{"compound": "ZnGaAlTe4", "space_group": "I-4, #82", "method": "r²SCAN", "bulk modulus B_0 [GPa]": 35}
{"compound": "L21 Co2MnGe", "method": "r2SCAN+DMFT at 600 K with a fixed double counting, paramagnetic, with an assumed rate for phonons", "paramagnetic DMFT Seebeck coefficient at 600 K [μV/K]": -29}
{"compound": "CaCo2O4 (100)", "space_group": "Pnma, #62", "system": "spin-paired calculation", "method": "r2SCAN+U", "surface energy [J m-2]": 1.6}
{"compound": "Y5Pt2O12", "space_group": "C2/m", "system": "(001) surface", "method": "r²SCAN", "surface energy [J m-2]": 1.3}
{"compound": "Zr3Si2", "space_group": "P4/mbm, #127", "observed": "density = 5.86 g/cm³ (D5_a tetragonal)", "method": "rev-vdW-DF2", "mass density [g/cm3]": 5.91, "energy relative to competing phases [meV/atom]": -32, "density of states at the Fermi energy [per eV per atom]": 0.83}
{"compound": "ordered Hf0.5Zr0.5N", "space_group": "P6_3/mmc, #194", "method": "r²SCAN", "mass density [g/cm3]": 10.41, "energy relative to competing phases [meV/atom]": -34, "cohesive energy E_c [eV atom⁻¹]": 7.40, "density of states at the Fermi energy [per eV per atom]": 0.06}
{"compound": "UHSe", "space_group": "P-6m2, #187", "method": "r²SCAN", "mass density [g/cm3]": 9.68, "energy relative to competing phases [meV/atom]": -92, "cohesive energy E_c [eV atom⁻¹]": 4.69}
{"compound": "Li4Ni3Mn5O16", "space_group": "P2/m", "method": "r2SCAN+U", "atomic volume [A^3/atom]": 10}
{"compound": "Hf5ZrN5", "space_group": "C2/m, #12", "method": "r²SCAN", "electron-phonon resistivity at 300 K [uOhm cm]": 37}
{"compound": "MnP-type ZrTe", "space_group": "Pnma", "system": "(101) surface", "method": "r²SCAN", "surface energy [J m-2]": 0.7}
{"compound": "MgZrO3", "space_group": "R-3, #148", "method": "HSE06", "calculated bandgap [eV]": 6.2}
{"compound": "Ca3ZnO4 (21-30)", "space_group": "P6_3mc, #186", "method": "r²SCAN", "IP [eV]": 4.5}
{"compound": "Zn2GeTe4", "space_group": "I-42m, #121", "method": "r²SCAN", "G [GPa]": 19, "Young modulus [GPa]": 48}
{"compound": "Hf3SiO8", "space_group": "P-43m, #215", "method": "r²SCAN", "atomic volume [A^3/atom]": 10}
{"compound": "FeAs4", "space_group": "P2_1/c, #14", "method": "Boltzmann equation in r2SCAN", "off-diagonal share of κ_lat at 300 K with the r2SCAN meta-GGA [%]": 2.68, "ratio of κ_L in the most conductive direction to that in the least conductive at 300 K (Boltzmann transport, r²SCAN)": 1.16, "r2SCAN BTE phonon thermal conductivity κ_ph in the direction of poorest heat conduction at 300 K [W m-1 K-1]": 10.70, "r2SCAN average phonon linewidth-to-frequency ratio at 300 K [%]": 0.4, "orientation-averaged phonon thermal conductivity at 300 K from r²SCAN Boltzmann transport calculations [W m-1 K-1]": 11.49}
{"compound": "Zr2TlC (10-11)", "space_group": "P6_3/mmc, #194", "method": "r²SCAN", "surface energy [J m-2]": 1.8}
{"compound": "Ca2NdTaO6 (010)", "space_group": "P2_1, #4", "method": "r²SCAN", "surface energy [J m-2]": 1.3}
{"compound": "rhodochrosite (MnCO3)", "space_group": "R-3c", "observed": "volume = 10.32 Å³/atom (diffraction)", "method": "r²SCAN", "atomic volume [A^3/atom]": 10}
{"compound": "ordered Ga0.2Al0.8Sb", "space_group": "I-4, #82", "system": "temperature: 300", "method": "r²SCAN", "κ_ph ∥ c (300 K, BTE, r2SCAN) [W m-1 K-1]": 39.23, "r2SCAN isotope effect P = (κ_pure − κ_nat)/κ_nat on the lattice thermal conductivity at 300 K [%]": 2.2}
{"compound": "ScSb3S6", "space_group": "R-3, #148", "method": "r2SCAN+rVV10", "atomic volume [A^3/atom]": 26}
{"compound": "BaPdGa (100)", "space_group": "P2_13, #198", "method": "r²SCAN", "work function [eV]": 2.6}
{"compound": "Tl2CS3", "space_group": "C2/c, #15", "method": "HSEsol", "calculated bandgap [eV]": 2.5}
{"compound": "β-PdZn", "space_group": "P4/mmm, #123", "method": "r²SCAN", "bulk modulus B_0 [GPa]": 162}
{"compound": "In2Sn (11-1)", "space_group": "C2/m, #12", "method": "r2SCAN+rVV10", "surface energy [J m-2]": 0.5}